Zn2Cr3CoO8 (C2/m) by PBE+U -> a 10.23 Å, cell parameter along the b axis 5.971 Å, c lattice constant 5.917 Å, lattice parameter β (conventional cell) 125.1 °
VWO5 (I4mm), external pressure of 3 GPa by MACE-MPA-0 (machine-learned potential) -> average volume per atom 17.0 A^3/atom
Na2TeO3 (Pma2), -0.75% uniaxial strain along [100] by GGA-PBEsol -> a 10.52 Å, cell parameter along the b axis 4.831 Å, c lattice constant 3.714 Å, crystal density 3.901 g/cm³, mean nearest-neighbour (NN) spacing 2.026 Å, min. Na–1NN distance 2.267 Å
GaAlP2 (P-4m2), +1% biaxial strain in the (001) plane by MACE-MPA-0 (machine-learned potential) (remark: without LO-TO splitting) -> highest Γ-point phonon frequency 430 cm-1
TaS2, nanosheet by GGA-PBEsol -> lowest zone-centre optic mode frequency (negative when imaginary) 226.0 cm-1
ZrOS (P-4m2) by GGA-PBEsol -> average volume per atom 18.9 A^3/atom [experiment: ZrOS (P213): volume = 15.40 Å³/atom (diffraction)]
TiO2(B) (C2/m), external pressure of 4 GPa by HSE -> calculated energy gap 4.37 eV [experiment: TiO2 (TiO2 (B), C2/m): band gap = 3.0 eV (n-type)]
Nb5MoN6 (P-6m2) by DFT-LDA -> average volume per atom 10.2 A^3/atom
Ga4AlAs5 (I-4), ε_biax = -2.4% in the (001) plane, all other strains zero by GGA-PBEsol -> electron effective mass m* 0.06 mₑ
SnGeO4 (P21/c), ε_biax = +3% in the (001) plane, all other strains zero by rigid-ion Morse (force field) -> energy relative to the unstrained structure 30.71 meV/atom, mean in-plane stress (negative in compression) 14.17 GPa
Br2Cl3F3 (Cm) by PET-MAD-S 1.6+D3(BJ) (machine-learned potential) -> formation energy from the elements -0.55 eV per atom
SnGeS2 (Pmn21) by HSE06@PBE -> calculated energy gap 1.25 eV
In2S3 (R-3m), uniaxial strain ∥ [1-100]: +1% by HSE06@PBE -> calculated energy gap 1.18 eV [experiment: unstrained In2S3 (β, I41/amd): band gap = 2.0 eV]
tetragonal perovskite BaTiO3, uniaxial strain ∥ [001]: -0.8% by GGA-PBE -> lowest zone-centre optic mode frequency (negative when imaginary) -146.2 cm-1, average high-frequency dielectric constant 5.884, isotropically averaged refractive index n(λ → ∞) 2.426, optical anisotropy Δn (ne − no) -0.214 [experiment: unstrained BaTiO3 (P4mm): electronic permittivity = 5.4, refractive index = 2.365 (at 546 nm), size of the birefringence = 0.07 (single crystal)]
AlB3N3As (P3m1) by PBE+D3(BJ) -> density of electronic states g(E) within roughly 0.2 eV on either side of the Fermi level 0.108 states/eV per atom
3R-MoSe2 (R3m) by GW (G0W0@PBEsol) -> calculated energy gap 1.02 eV [experiment: MoSe2 (R3m): optical gap = 1.54 eV (nanostructure, 1 layer, photoluminescence)]